| formula | symmetry | case | experiment | method | remark | result |
|---|---|---|---|---|---|---|
| Rb2LiTcO4 | I-4, no. 82 | - | - | r²SCAN | - | electron effective mass 2.07 electron masses |
| AgAuSn4Bi6 | P1 | - | - | PET-MAD-S 1.6 (machine-learned potential) | - | formation energy 0.13 eV per atom |
| ordered CdS0.2Te0.4Se0.4 | P1, no. 1 | - | - | PET-OMAD-S (machine-learned potential) | - | transverse speed of sound in a polycrystal 1.593 km/s; elastic Debye temperature 172.6 K |
| SrLa2Zn3 | P4/mmm | on the lattice of CaLa2Zn3 | - | GGA-PBEsol | - | density of states within about 0.2 eV of the Fermi level 0.790 states/eV per atom; Drude plasma energy (mean over directions) 3.755 eV; Drude plasma energy (in the basal plane) 3.992 eV; Drude plasma energy (along c) 3.227 eV; resistivity times mean free path, ρλ (mean over directions) 17.16 10⁻¹⁶ Ω m²; resistivity times mean free path, ρλ (in the basal plane) 15.27 10⁻¹⁶ Ω m² |
| Nb6MoPt | Pm-3, no. 200 | - | - | LAK | - | formation energy -0.26 eV per atom |
| LaSbO4 | I41/a | - | - | GGA-PBEsol | - | hole mass (harmonic mean over directions) 3.721 m_e; shear modulus (Hill average) 29.41 GPa; Young's modulus (Hill average) 81.62 GPa; elastic constant C11 197.1 GPa; elastic constant C12 119.3 GPa |
| Cs2TlInTe2 | Pm | 1 + 1 superlattice | - | GGA-PBEsol | - | bulk modulus 15 GPa |
| CsLi2SbBr6 | R-3, no. 148 | - | - | GGA-PBEsol | - | volume 35.1 Å³ per atom |
| ordered Cd0.2Zn0.8S0.4Te0.6 | Cm, no. 8 | - | - | r²SCAN | - | mean distance from Zn to its 4 nearest neighbours 2.536 Å |
| Na2CdZn3AlGaS8 | P1 | - | - | HSE | - | formation energy -1.05 eV per atom |
| Al3PAs2 | P3m1 | +0.8% biaxial strain in the (0001) plane | - | PET-OMat-S+D3(BJ) (machine-learned potential) | - | volume 22.1 Å³ per atom |
| ordered In0.8Al0.2Sb | R3m, no. 160 | - | - | r²SCAN | without LO-TO splitting | highest zone-center phonon 311 cm⁻¹ |
| Sc3ZnAl2 | P4/mmm | +3% biaxial strain in the (110) plane | - | HSE | - | lowest optical phonon at the zone centre (negative if imaginary) 113.0 cm⁻¹ |
| M-yttrium tantalate | C2/c, no. 15 | 3 GPa | YTaO4 (C2/c) at ambient pressure: highest zone-centre phonon = 825 cm⁻¹ (powder, Raman at room temperature) | r²SCAN | without LO-TO splitting | highest zone-center phonon 829 cm⁻¹ |
| lutetium oxyiodide | P4/nmm, no. 129 | - | - | r²SCAN+D4 | doubtful: it includes the strain energy of another functional's geometry | formation energy -3.08 eV per atom |
| ScCu2Zn | Fm-3m, no. 225 | - | - | HISS | - | density of states within about 0.2 eV of the Fermi level 0.461 states/eV per atom; mean Fermi velocity 6.510 10⁵ m/s |